Computed values

Task: estimate the MN15-L result for tetragonal CsRbK2Sr4Bi4 (space group I4mm).
Answer: theoretical energy gap 0.7 eV

Task: estimate the r2SCAN result for CoPd4NiSn2 (space group Amm2) (on the lattice of AuPd4NiSn2).
Answer: theoretical energy gap 0.0 eV

Task: estimate the DSH result for InBiSe2 (space group R3m) (+1.5% uniaxial strain along [1-100]) (remark: doubtful: the k-points may have missed a band edge, or a crossing of bands).
Answer: theoretical energy gap 0.6 eV

Q: What does mBJ give for tetragonal RbCuMnTe2 (space group I-4m2) (under uniaxial strain of -1.2% in the [001] direction)?
A: The theoretical energy gap is 0.9 eV.

Task: estimate the PBEsol result for tetragonal Co4PtAl3 (space group P4mm).
Answer: theoretical energy gap 0.0 eV

Q: What does evGW@r2SCAN give for AgC6F5 (space group Cmcm) (+3.38% shear strain between [001] and [100])?
A: The theoretical energy gap is 5.9 eV.

Task: estimate the HSE06 result for CaCdO2 (space group P4/nmm).
Answer: theoretical energy gap 2.5 eV
In the lab, Cd0.5Ca0.5O (alloy, Fm-3m) shows an optical gap of 2.83 eV.

Q: What does PBEsol give for orthorhombic Co7Ni5 (space group Pmm2) (under uniaxial strain of +1% in the [001] direction)?
A: The theoretical energy gap is 0.0 eV.

Task: estimate the PBEsol result for monoclinic NiPd2Sn4 (space group Cm).
Answer: theoretical energy gap 0.0 eV

Task: estimate the SCAN result for AlNbO4 (space group Cmcm).
Answer: theoretical energy gap 4.0 eV

Q: What does r2SCAN+D4 give for rhombohedral CGa4F6O (space group R3m) (at 1 GPa)?
A: The theoretical energy gap is 3.4 eV.

Task: estimate the HSEsol result for monoclinic Cu3AsS4 (space group Pm).
Answer: theoretical energy gap 0.0 eV
Measurements on Cu3AsS4 (Pmn21) find a band gap of 1.24 eV.

Task: estimate the HSE06 result for monoclinic TiCr3C2N2 (space group C2/m) (in the HfCr3C2N2 lattice).
Answer: theoretical energy gap 0.0 eV

Task: estimate the mBEEF result for trigonal ordered HfS1.2Te0.8 (space group P3m1) (+0.75% biaxial strain parallel to (0001)) (remark: doubtful: the gap is so narrow that the bands may be crossed or inverted).
Answer: theoretical energy gap 0.0 eV

Q: What does r2SCAN+D3(BJ) give for C9H11NO3 (space group P1)?
A: The theoretical energy gap is 3.8 eV.

Q: What does PBEsol give for tetragonal W2B (ditungsten boride) (space group I4/mcm) (+5.4% shear deformation between [001] and [100])?
A: The theoretical energy gap is 0.0 eV.
In experiments on unstrained W2B (I4/mcm), the band gap is 0 eV (a metal, no gap).

Q: What does r2SCAN-L give for MoCo2Ni (space group I-4m2)?
A: The theoretical energy gap is 0.0 eV.

Task: estimate the PBEsol+DMFT result for tetragonal CrRh4NiAl2 (space group P4/mmm).
Answer: theoretical energy gap 0.0 eV

Q: What does HSE06 give for tetragonal HfSiO4 (hafnium orthosilicate) (space group I4_1/amd) (-1% biaxial strain parallel to (001))?
A: The theoretical energy gap is 7.3 eV.
In experiments on unstrained HfSiO4 (amorphous), the band gap is 6.0 eV.

Task: estimate the BEEF-vdW result for GaSc2N3 (space group Cmcm) (+1.5% biaxial strain in the (100) plane).
Answer: theoretical energy gap 1.2 eV

Q: What does WC give for orthorhombic Mo2W3Ni (space group Amm2) (at 8 GPa)?
A: The theoretical energy gap is 0.0 eV.

Task: estimate the mBJ result for orthorhombic ordered Cd0.75Hg0.25S (space group Amm2) (+1.5% biaxial strain parallel to (010)).
Answer: theoretical energy gap 2.0 eV

Task: estimate the r2SCAN+rVV10 result for tetragonal CrAlF6 (space group P4/mmm) (P4/mmm-ordered, unlike-pair fraction 33%).
Answer: theoretical energy gap 1.7 eV

Q: What does HSE06 give for PbFCl-type gadolinium oxychloride (ε = +3% along [001], all other strain components zero)?
A: The theoretical energy gap is 6.1 eV.

Q: What does HSE06 give for monoclinic Ca2CoNi3 (space group C2/m) (ε = +3.6% along [010], all other strain components zero)?
A: The theoretical energy gap is 0.0 eV.

Q: What does LAK give for tetragonal CSe2 (carbon diselenide) (space group P4_2/mnm) (+1.5% shear deformation between [110] and [001])?
A: The theoretical energy gap is 2.6 eV.

Task: estimate the HSE06+D3 result for rhombohedral C3H12GaN (space group R3m) (at 8 GPa).
Answer: theoretical energy gap 6.5 eV

Task: estimate the r2SCANh result for monoclinic CuNCO (space group Cm) (under uniaxial strain of +1.2% in the [010] direction).
Answer: theoretical energy gap 3.4 eV

Q: What does RS-DDH give for rhombohedral Cs2Rb2HgSb2 (space group R-3m)?
A: The theoretical energy gap is 1.6 eV.

Task: estimate the HSE06 result for Sm2CN2O2 (space group P-3m1) (remark: doubtful).
Answer: theoretical energy gap 3.2 eV

Q: What does HSE06+D3(BJ) give for Mo3S3Se2Te (space group Cm)?
A: The theoretical energy gap is 1.3 eV.

Task: estimate the r2SCAN+rVV10 result for trigonal VSn2PtSe8 (space group P3m1) (under uniaxial strain of +1.6% in the [0001] direction).
Answer: theoretical energy gap 0.0 eV